Computed values

Crystal	Space group	Functional	Volume [Å³/atom]	observed
TeS	P3221, no. 154	r2SCAN+rVV10	29	-
Ag2BeSnSe4	I-4, no. 82	r2SCAN+rVV10	24	-
Hf7B10N2	P-6m2, no. 187	r2SCAN	10	-
KYHf2Te2O12	P-3, no. 147	r2SCAN	15	-
La3Nd2Ge3	P63/mcm, no. 193	r2SCAN	30	-
CsAcTh2Te4	R-3m, no. 166	r2SCAN	38	-
NaAlSe2	I-42d	r2SCAN	26	NaAlSe2 (C2/c): volume 24.88 Å³/atom (diffraction)
KIrO2	R-3m, no. 166	r2SCAN	13	-
Ag3Po	Pmmn, no. 59	r2SCAN	22	-
BaLaYSnOS	P4/mmm, no. 123	r2SCAN+rVV10	27	-
RbK6Mo3O13	P-1, no. 2	r2SCAN+U	19	-
La6Nd4Ir23	P-3m1, no. 164	r2SCAN	19	-
2H-BaCoO3	-	r2SCAN+U	13	BaCoO3 (P-6m2): volume 13.11 Å³/atom (diffraction)
Pb3Ga4O6(AsO4)2	P321, no. 150	HSE06	14	-
LiAlSi2As4	I-4, no. 82	r2SCAN	22	-
Mg2ZnN2	I4/mmm, no. 139	r2SCAN	16	-
Ba2YO3	P-3m1, no. 164	r2SCAN+rVV10	18	-
Co3Al2Si	P-3m1, no. 164	r2SCAN	11	-
Ba3Fe2TiO8	P4/mmm, no. 123	r2SCAN+U	14	-
CuPt2O6	Pnnm	r2SCAN	10	-
Li4AgGaAs2Se	Cccm, no. 66	HSE06	19	-
Bi12In19IrO48	P1, no. 1	r2SCANh	15	-
Sr3Ca4O5(O2)2	I4/mmm, no. 139	r2SCAN	14	-
Be4CrN4	P63mc, no. 186	r2SCAN	7	-